Computed values

Experiment gives Ni2P (P-62m) a volume of 11.17 Å³/atom (diffraction). PET-OMat-S (machine-learned potential) predicts that Ni2P [P-62m, #189] has a volume per atom of 11 Å3/atom.
MACE-MPA-0 (machine-learned potential) gives GeN2OSi [P21, #4] a volume per atom of 13 Å3/atom.
PBE+D3(BJ) predicts that AlAs6Ga4In [C222, #21] has a volume per atom of 24 Å3/atom.
DFT-PBE gives ordered SrZr0.5Ti0.5O3 [I4/m, #87] a volume per atom of 13 Å3/atom.
DFT-PBEsol predicts that ordered ZnS0.5Se0.5 [R3m, #160] has a volume per atom of 21 Å3/atom.
PBE+D3(BJ) predicts that Sn5ZnO6 [Pmm2] has a volume per atom of 17 Å3/atom.
PET-OMat-S+D3(BJ) (machine-learned potential) gives BiSb3Se3Te3 [Cm, #8] a volume per atom of 30 Å3/atom.
MEAM (force field) gives CoFeNi2 [Pmm2, #25] a volume per atom of 11 Å3/atom.
DFT-PBE gives Ru3Ta [Pm-3m, #221] a volume per atom of 15 Å3/atom.
MACE-MPA-0 (machine-learned potential) predicts that RuNiAl2 [P4/mmm] has a volume per atom of 13 Å3/atom.
PET-OMAD-S (machine-learned potential) predicts that KNaGeAs2 [C2] has a volume per atom of 28 Å3/atom.
Experiment gives AgInO2 (R-3m) a volume of 14.63 Å³/atom (diffraction). MACE-MPA-0 (machine-learned potential) gives delafossite AgInO2 [R-3m, #166] a volume per atom of 16 Å3/atom.
Experimentally, HSi (P-3m1) has a volume of 17.15 Å³/atom (diffraction). rev-vdW-DF2 predicts that HSi [P-3m1, #164] has a volume per atom of 16 Å3/atom.
DFT-PBEsol predicts that Al3B5N8 [Cm, #8] has a volume per atom of 8 Å3/atom.
PET-OMat-S (machine-learned potential) predicts that ZrTi3Li4 [I4mm] has a volume per atom of 19 Å3/atom.
rigid-ion Morse (force field) predicts that ordered Mg0.5Zn0.5GeO3 [R3, #146] has a volume per atom of 10 Å3/atom.
In the lab, FOY (R-3m) shows a volume of 13.10 Å³/atom (diffraction). DFT-PBEsol gives tetragonal FOY a volume per atom of 13 Å3/atom.
In experiments on Si2Ti (Fddd), the volume is 14.14 Å³/atom (diffraction). DFT (LDA) gives C49-Si2Ti a volume per atom of 14 Å3/atom.
DFT-PBE predicts that MoP2 [Cmc21, #36] has a volume per atom of 15 Å3/atom.
PET-OMat-S (machine-learned potential) predicts that L21 MnNi2Si has a volume per atom of 11 Å3/atom.
WC predicts that ordered Ba0.5Sr0.5Zr0.5Ti0.5O3 [F-43m, #216] has a volume per atom of 13 Å3/atom.
PET-OMat-S (machine-learned potential) gives Al3In5N8 [Cm] a volume per atom of 14 Å3/atom.
DFT-PBE gives Ba2Te3 [I41md, #109] a volume per atom of 39 Å3/atom.
As measured, PtSi (Pnma) has a volume of 14.95 Å³/atom (diffraction). DFT-PBEsol gives MnP-type PtSi a volume per atom of 15 Å3/atom.
Stillinger-Weber (force field) predicts that Hg2Te3Zn [Cc, #9] has a volume per atom of 32 Å3/atom.
DFT (r2SCAN) predicts that SSe2Zn3 [Imm2, #44] has a volume per atom of 22 Å3/atom.
Measurements on NTa (P-6m2) find a volume of 10.78 Å³/atom (diffraction). DFT-PBE predicts that WC-type NTa has a volume per atom of 11 Å3/atom.
Experimentally, LaMg (Pm-3m) has a volume of 31.05 Å³/atom (diffraction). MACE-MPA-0 (machine-learned potential) predicts that B2 LaMg has a volume per atom of 31 Å3/atom.
PET-OMAD-S (machine-learned potential) gives ordered Mg0.3Cd0.5Hg0.2S0.2Se0.8 [Pm, #6] a volume per atom of 27 Å3/atom.
PET-OMat-S (machine-learned potential) gives CoN3Th2 [Immm, #71] a volume per atom of 14 Å3/atom.
DFT-PBEsol gives ordered ZnTe0.25Se0.5S0.25 [P-42m, #111] a volume per atom of 23 Å3/atom.
Experiment gives Cu (Fm-3m) a volume of 11.83 Å³/atom (diffraction). DFT (r2SCAN) predicts that Cu has a volume per atom of 11 Å3/atom.